First-principles data

In the lab, ZrO2 (P21/c) shows a bulk modulus of 159 GPa (powder, 298 K, synchrotron X-ray diffraction under hydrostatic pressure). Within DFT (r2SCAN), ZrO2 in C2/c is found to have a compression modulus of 109 GPa.

Within DFT (r2SCAN), monoclinic Co₆C₉H₁₄Se₆ in Cm, No. 8 is found to have a compression modulus of 16 GPa.

Within r²SCAN+rVV10, SrGe4 in R-3m is found to have a compression modulus of 59 GPa.

cubic MgAgIn₃Bi₄ in P4̄3m, No. 215 was studied in r²SCAN+rVV10, where its compression modulus equals 40 GPa.

Within DFT (r2SCAN), rhombohedral Nb₂Fe₃Co in R3̄m, No. 166 is found to have a compression modulus of 176 GPa.

WMn4Fe in Cmmm was studied in DFT (r2SCAN), where its compression modulus equals 120 GPa.

cubic TiFeNiAl in F4̄3m, No. 216 was studied in DFT (r2SCAN), where its compression modulus equals 166 GPa.

Within r²SCAN+rVV10, triclinic CuSn(OH)₆ in P1̄, No. 2 is found to have a compression modulus of 81 GPa.

tetragonal Mn₄VO₁₀ in P4₂/mnm, No. 136 was studied in r²SCAN+U, where its compression modulus equals 244 GPa.

cubic Cu₆HfO₈ in Fm3̄m, No. 225 was studied in r²SCAN+U, where its compression modulus equals 151 GPa.

Experimentally, FeF3 (R-3c) has a bulk modulus of 12 GPa (powder, high-pressure energy-dispersive X-ray diffraction). hexagonal FeF₃ in P6₃/m, No. 176 was studied in r²SCAN+U, where its compression modulus equals 20 GPa.

Rh2As in Fm-3m was studied in DFT (r2SCAN), where its compression modulus equals 211 GPa.